monoclinic WO2 [P21/c] by r2SCANh -> formation energy -2.1 eV per atom [lab value: formation enthalpy = -570 kJ/mol (298 K)]
α-tungsten monoboride by LAK -> formation energy -0.3 eV per atom [lab value: formation enthalpy = -71.1 kJ/mol (tetragonal, 298 K)]
Co3Nb [P6_3mc, No. 186] by optB86b-vdW -> formation energy -0.1 eV per atom [lab value: Co3Nb (phase not stated): formation enthalpy = -14.1 kcal/mol (298 K)]
GdAs [Fm-3m] by RPBE -> formation energy -1.5 eV per atom [lab value: formation enthalpy = -74.4 kcal/mol (NaCl structure)]
cotunnite-type thorium disulphide by r2SCAN0 -> formation energy -2.5 eV per atom [lab value: formation enthalpy = -627.6 kJ/mol (orthorhombic, 298 K)]
Al5Co2 [P6_3/mmc, No. 194] by B3LYP -> formation energy -0.4 eV per atom [lab value: formation enthalpy = -70 kcal/mol (298 K)]
1T-titanium(IV) selenide by HSE06+D3 -> formation energy -1.3 eV per atom
Cs3Sb2I9 (caesium antimony iodide) [P-3m1, No. 164] by r²SCAN -> formation energy -1.0 eV per atom
wolframite InTaO4 [P2/c] by optB86b-vdW -> formation energy -2.5 eV per atom
2-MnP4 [P-1] by SCAN -> formation energy -0.3 eV per atom
Sn4Ni3 [C2/m, No. 12] by vdW-DF-cx -> formation energy -0.3 eV per atom [lab value: formation enthalpy = -168 kJ/mol]
PdGd [Cmcm, No. 63] by BEEF-vdW -> formation energy -0.9 eV per atom [lab value: formation enthalpy = -165.2 kJ/mol (powder, direct synthesis calorimetry)]
defect chalcopyrite mercury gallium sulfide [I-4, No. 82] by vdW-DF-cx -> formation energy -0.6 eV per atom
AlVTe2O8 [P21/c] by PBE+U -> formation energy -2.0 eV per atom
ThS [Fm-3m] by OFR2 -> formation energy -1.9 eV per atom [lab value: formation enthalpy = -94.5 kcal/mol (single crystal, 298 K)]
half-Heusler SnPtMn [F-43m, No. 216] by LDA -> formation energy -0.1 eV per atom
α-selenious anhydride by vdW-DF3-opt2 -> formation energy -0.8 eV per atom [lab value: formation enthalpy = -225.4 kJ/mol, or -0.7787 eV/atom (298 K)]
RbClO3 (rubidium chlorate) [R3m, No. 160] by optB88-vdW -> formation energy -0.9 eV per atom [lab value: formation enthalpy = -402.9 kJ/mol (298.15 K, National Bureau of Standards evaluation of thermochemical measurements)]
V2NaO5 [Pmmn, No. 59] by PBE+D3 -> formation energy -2.3 eV per atom
infinite-layer NiLaO2 by r²SCAN -> formation energy -2.5 eV per atom
B20 cobalt monosilicide [P2_13, No. 198] by BEEF-vdW, with its ensemble's spread -> formation energy -0.5 eV per atom [lab value: formation enthalpy = -100.4 kJ/mol (298 K)]
KInTe2O6 [Pnma, No. 62] by r2SCAN, corrected for spin-orbit coupling -> formation energy -1.5 eV per atom
Ag2GeS3 [Cmc2_1, No. 36] by r2SCAN-L -> formation energy -0.3 eV per atom [lab value: formation enthalpy = -0.342 eV/atom (298 K, EMF)]
CsCl-type GaNi by BEEF-vdW, with its ensemble's spread -> formation energy -0.3 eV per atom [lab value: formation enthalpy = -89.81 kJ/mol (powder, 298 K, direct synthesis calorimetry)]
BiCsGeS4 [P2_1/c, No. 14] by r2SCAN-L -> formation energy -0.8 eV per atom
Heusler AlTiNi2 by r2SCAN+D4 -> formation energy -0.6 eV per atom
cubic titanium(IV) carbide by rVV10 -> formation energy -0.8 eV per atom [lab value: formation enthalpy = -0.959 eV/atom (NaCl type, 298 K)]
tetragonal CsAuBr3 perovskite [I4/mmm] by AM05 -> formation energy -0.9 eV per atom
titanite-type CaSi2O5 [C2/c] by revPBE -> formation energy -2.7 eV per atom [lab value: CaSi2O5 (P-1): formation enthalpy = -2483 kJ/mol, or -3.217 eV per atom (by high-temperature oxide melt calorimetry)]
Ba3MgSb2O9 [P63/mmc] by revPBE+D3 -> formation energy -2.3 eV per atom
orthorhombic LaInO3 [Pnma] by RPBE -> formation energy -2.3 eV per atom
Ba3V2O8 [R-3m] by vdW-DF3-opt2 -> formation energy -3.1 eV per atom